LaCoGe in P4/nmm, -1.5% isotropic strain within the (001) plane; SevenNet-l3i5 (machine-learned potential); mean atomic volume: 20.6 Å3/atom; vs measured: unstrained LaCoGe (P4/nmm): volume 20.60 Å³/atom (diffraction)
Ti2NiLi5 in I4/mmm; DFT-HSE06; density of electronic states g(E) within roughly 0.2 eV on either side of the Fermi level: 0.545 states/eV per atom
ordered Ga2.5Al0.5BN4 in P3m1, pressure: 12 GPa; DFT-r2SCAN; computed direct band gap: 3.245 eV
PtGeS in Pca21; MACE-MPA-0 (machine-learned potential); E_f: -0.58 eV/atom
ordered ZrSe0.5S0.5 in Aem2; DFT-PBEsol; mass per unit volume: 6.594 g cm⁻³; average nearest-neighbor distance: 2.627 Å; a-axis length: 7.267 Å; b: 7.205 Å; unit-cell parameter c: 11.29 Å
FePSe in P21/c; DFT-HSE06; effective mass of electrons: 2.47 m_e
beta-diniobium carbide in P-31m, pressure: 9 GPa; PET-OMat-S (machine-learned potential); mean atomic volume: 13.8 Å3/atom
Hg2Mg5S4Se3 in R3m; PET-OMAD-S (machine-learned potential); E_f: -0.99 eV/atom
In2CrO6 in I-42m; mTASK; hole effective mass m_h* harmonically averaged over directions: 1.503 m_e
Zr3Ti2Si3 in Cmcm, -1% isotropic strain within the (100) plane; DFT-r2SCAN; density of electronic states g(E) within roughly 0.4 eV on either side of the Fermi level: 0.744 states/eV per atom
GaAl5P4As2 in Cm; PET-OMAD-S+D3(BJ) (machine-learned potential) (remark: without LO-TO splitting); highest Γ-point phonon frequency: 448 cm⁻¹
HNiTe2 in Pmn21; vdW-DF-cx (remark: doubtful: it includes the strain energy of another functional's geometry); E_f: 0.07 eV/atom
CO in Pnma, at 0.5 GPa; rev-vdW-DF2; lowest photon energy hν with α ≥ 10 μm⁻¹: 5.477 eV; spectral reflectance at 589 nm: 4.087 %; refractive index n (λ = 589 nm): 1.507; imaginary part of the refractive index at 589 nm: 0.000; refractive index n (λ = 193 nm): 1.908; imaginary part of the refractive index at 193 nm: 0.772; vs measured: CO (P213): refractive index 1.3 (film, at 632.8 nm, 20 K, laser interferometry)
Rh2CoRuAl4 in R-3m; PET-OMat-S (machine-learned potential); min. optical phonon freq. at Γ (imag. as negative): 144.1 cm⁻¹
HgMg2Zn2SeTe4 in Cm, +2% biaxial strain in the (010) plane, other dimensions held; DFT-r2SCAN; hole effective mass m_h* harmonically averaged over directions: 0.240 m_e; elastic strain energy: 7.403 meV per atom; mean in-plane stress (negative in compression): 1.911 GPa
Sr2Pb3O8 in C2/m; DFT-r2SCAN; mean atomic volume: 16.5 Å3/atom